In experiments on LaRbO2 (R-3m), a = 3.739, c = 19.64 Å (diffraction). When LaRbO2 (R-3m, #166) is calculated with DFT (PBE), the a is 3.759 angstrom, the c-axis lattice parameter is 19.80 angstrom, the crystallographic density D_x is 5.270 g/cc, the average nearest-neighbor distance ⟨d_NN⟩ is 2.614 angstrom and the closest atom–atom distance is 2.477 angstrom.
We ran r²SCAN+D3(BJ) on HfSSe (P21/m) and found that its a is 6.087 angstrom, its unit-cell edge length b is 3.682 angstrom and its c-axis lattice parameter is 6.372 angstrom.
Experiment gives BaTiS3 (P63/mmc) a = 6.73, c = 5.829 Å (BaNiO3 type, hexagonal axes, may be orthorhombic). We ran DFT (PBE) on hexagonal barium titanium sulfide (P63/mmc, #194) and found that its a is 6.783 angstrom, its c-axis lattice parameter is 5.833 angstrom, its crystallographic density D_x is 4.021 g/cc, its average nearest-neighbor distance ⟨d_NN⟩ is 2.626 angstrom and its mean bond length at the Ti site for 6-fold coordination is 2.434 angstrom.
When an Al-for-Li substitution (site 6 of 6) in Tl5CdLi6 (P3m1, #156) (with 16.7% aluminum) is calculated with DFT (PBEsol), the a is 4.752 angstrom, the c-axis lattice parameter is 12.48 angstrom, the mean distance between the dopant and its 8 nearest neighbours is 2.981 angstrom and the ΔV/V (per-atom volumes) is 0.957 %.